DFT results

| Crystal | Symmetry | observed | Functional | Remark | Néel temperature from HSE06 energy mapping [K] |
|---|---|---|---|---|---|
| Al2Bi2Fe2O9 | Pbam | - | HSE06 fit to orders, Monte Carlo | classical, and 26 K with the quantum factor | 19 |
| Fe2O5Sr3 | Immm | - | HSE06 fit to orders, Monte Carlo | classical, and 309 K with the quantum factor | 206 |
| FeO3Tl | Pnma | Néel temperature 560 K (by magnetic measurements) | HSE06 fit to orders, Monte Carlo | classical, and 593 K with the quantum factor | 424 |